Computed values

formula & symmetry & functional & maximum local magnetic moment [Bohr magnetons] & saturation magnetization [T] & magnitude of the spin polarization at the Fermi level [%] & energy of the lowest non-ferromagnetic order relative to the ferromagnetic state [meV per magnetic atom] & experimental value \\
\hline
Fe4 Sc1 Ta1 & P-6m2 & r2SCAN meta-GGA & 2.55 & 1.03 & 14 & 94 & Fe4 Sc1 Ta1 (alloy, P63/mmc): ordered moment = 0.32 μB (for Fe, 1.5 K, neutron powder diffraction) \\